First-principles data

HSE06 gives Ga31Sb16Sn8Te8W (space group Cm) a computed band gap of 0.48 eV.
HSE06 gives In23MoS48Sc8 (space group R3) a computed band gap of 1.96 eV.
r2SCAN predicts that CoHf3Pt2Sb2Sn (space group Imm2) has a computed band gap of 0.00 eV.
HSE06 predicts that HgSrTe2 (space group P3m1) has a computed band gap of 0.58 eV.
r2SCAN gives PbMg39O40 (space group P-1) a computed band gap of 3.49 eV.
HSE06 predicts that As2Mg2Sr (space group Pnma) has a computed band gap of 2.07 eV.
r2SCAN+rVV10 gives HgF2·H2O (space group P21/c) a computed band gap of 1.73 eV.
HSE06 predicts that MgHgCd2Se4 (space group I-42m) has a computed band gap of 1.61 eV.
r2SCAN+rVV10 gives BiLuNa2Te4 (space group P2/m) a computed band gap of 1.71 eV.
r2SCAN predicts that Na6Th7GeF30 (space group R-3) has a computed band gap of 2.34 eV.
r2SCAN gives Cu26Na3 (space group P4/mmm) a computed band gap of 0.00 eV.
r2SCANh gives Ba6CuO24Sn8Sr (space group Amm2) a computed band gap of 2.26 eV.
r2SCAN predicts that KTaB2O6 (space group Cmc21) has a computed band gap of 5.20 eV.
HSE06 gives CsMgSScSe2 (space group Cmcm) a computed band gap of 2.92 eV.
HSE06 predicts that GeAs (space group C2/m) has a computed band gap of 1.63 eV. When it is measured, the band gap is 0.8 eV (monoclinic layered, single crystal, 77 K, scanning tunnelling spectroscopy).
HSE06 gives Br6Cs2NaSb (space group Fm-3m) a computed band gap of 3.17 eV.
r2SCAN+rVV10 predicts that AlCdLa3S7 (space group P63) has a computed band gap of 2.67 eV.
r2SCANh predicts that ZnAlBO4 (space group Pnma) has a computed band gap of 6.07 eV.
HSE06 predicts that BiKO3 (space group P-31c) has a computed band gap of 2.79 eV. Experiment gives BiKO3 (phase not stated) a band gap of 2.04 eV.
r2SCAN gives BaTc24Ti22Zr4 (space group P4/mmm) a computed band gap of 0.00 eV.
HSE06 predicts that MgNiO10Ti3Zr (space group P2/m) has a computed band gap of 3.54 eV.
r2SCAN gives OZr (space group C2/m) a computed band gap of 0.00 eV.
HSE06 predicts that LiGaO2 (space group P-3m1) has a computed band gap of 3.00 eV. Measurements on LiGaO2 (Pna21) find a band gap of 5.6 eV (powder, optical band gap).
HSE06 gives Cu4Ga4P12S4Si7 (space group P-4) a computed band gap of 1.81 eV.